Q: What does DFT (PBEsol) give for B$_{8}$P$_{6}$SbAs (No. 38)?
A: The computed band gap is 0.9 eV.

Task: estimate the Stillinger-Weber (force field) result for Hg$_{3}$Zn$_{4}$Te$_{7}$ (No. 160) (R3m atomic arrangement with 14% mixed pairs).
Answer: volume 31 Å³ per atom

Task: estimate the r2SCAN meta-GGA result for CaCd$_{3}$Se$_{2}$Te$_{2}$ (No. 156).
Answer: volume 34 Å³ per atom

Q: What does PET-OMAD-S+D3(BJ) (machine-learned potential) give for sulfurous anhydride (No. 135)?
A: The volume is 14 Å³ per atom.
Experimentally, SO2 (Aea2) has a volume of 18.45 Å³/atom (143 K, diffraction).

Task: estimate the HSE06 hybrid DFT result for Fe$_{2}$ZnSn$_{4}$ (No. 166) (remark: not the ground state).
Answer: computed band gap 0.0 eV

Task: estimate the HSE06 hybrid DFT result for W$_{3}$InO$_{9}$ (No. 183).
Answer: computed band gap 0.0 eV

Q: What does TM give for wurtzite InAs (P63mc) (+4.5% shear strain between [0001] and [1-100])?
A: The energy relative to the unstrained cell is 3.422 meV/atom and the shear stress is 0.878 GPa.

Q: What does DFT (PBEsol) give for RuGe (No. 62)?
A: The density of states within about 0.2 eV of the Fermi level is 0.784 states/eV per atom.

Q: What does WC give for germanium disulphide-II?
A: The elastic constant C33 is 46.95 GPa, the elastic constant C44 is 29.60 GPa, the Poisson's ratio (Hill average) is 0.215, the longitudinal speed of sound in a polycrystal is 3.639 km/s, the transverse speed of sound in a polycrystal is 2.193 km/s and the elastic Debye temperature is 253.2 K.
In the lab, GeS2 (amorphous) shows a Debye temperature of 170 K (low-temperature limit).

Q: What does SevenNet-0 (machine-learned potential) give for BaNi$_{2}$Sb$_{2}$ (No. 139) (remark: without LO-TO splitting)?
A: The highest zone-center phonon is 172 cm⁻¹.

Q: What does SCAN give for NbPt$_{6}$Zn (No. 123) (remark: doubtful: it includes the strain energy of another functional's geometry)?
A: The formation energy is -0.6 eV per atom.

Task: estimate the DFT (PBEsol) result for Zr3Ga3Al2 (Pmmm) (-0.75% biaxial strain in the (100) plane).
Answer: density of states within about 0.2 eV of the Fermi level 0.501 states/eV per atom, energy relative to the unstrained cell 1.167 meV/atom and mean in-plane stress, positive in tension -1.382 GPa

Task: estimate the r2SCAN meta-GGA result for Co$_{4}$PdPt (No. 8).
Answer: density of states within about 0.2 eV of the Fermi level 0.798 states/eV per atom, spin polarisation near the Fermi level -67.34 % and largest spin moment on one atom 2.052 μB

Task: estimate the DFT (PBEsol) result for AgNaVF6 (F-43m).
Answer: largest spin moment on one atom 0.781 μB

Q: What does r2SCAN meta-GGA give for Mn$_{2}$B$_{3}$ (No. 63) (in the ferromagnetic phase)?
A: The density of states within about 0.2 eV of the Fermi level is 0.352 states/eV per atom, the spin polarisation near the Fermi level is -7.74 % and the largest spin moment on one atom is 2.275 μB.

Task: estimate the HSE06 hybrid DFT result for SnGe$_{2}$C$_{3}$Si$_{2}$ (No. 1) (biaxial ε$_{∥}$ = -1.2%, (001) plane).
Answer: computed band gap 0.7 eV